Calculated properties

| Compound | Space group | System | Method | Atomic volume [Å^3/atom] | expt. |
|---|---|---|---|---|---|
| MgCu4P2 | P42/mnm | biaxially strained by -1.6% in the (001) plane | r2SCAN | 13.3 | - |
| Zr6ZnSn | Pm-3 | - | r2SCAN+D3(BJ)+SOC | 21.2 | - |
| Ga7As4Sb3 | R3m | at 8 GPa | HSE06 | 23.0 | - |
| ordered Cs0.2K0.4Rb0.4F | C2/m | -3% uniaxial deformation along [001] | r2SCAN+D3(BJ)-ATM | 21.4 | - |
| NaAlAsH | P63mc | - | PET-OMat-S (machine-learned potential) | 19.2 | - |
| AlBP2 | Pmc21 | - | r2SCAN | 15.8 | - |
| hcp Al | P63/mmc | -1.6% uniaxial deformation along [0001] | r2SCAN | 15.9 | unstrained Al (Fm-3m): volume 16.41 Å³/atom (diffraction) |
| Ir5Au | P4/mmm | - | LDA | 14.4 | - |
| ordered Sn0.5Ge0.25Si0.25 | Pmm2 | -1.5% uniaxial deformation along [010] | r2SCAN | 27.6 | - |
| ordered SrMo0.5W0.5O3 | P-1 | - | PET-MAD-S 1.6 (machine-learned potential) | 12.6 | - |
| SnSTe | C2/m | - | LDA | 26.9 | - |
| Ti6Al3C2N | Cm | biaxially strained by -1.2% in the (010) plane | PBEsol | 13.1 | - |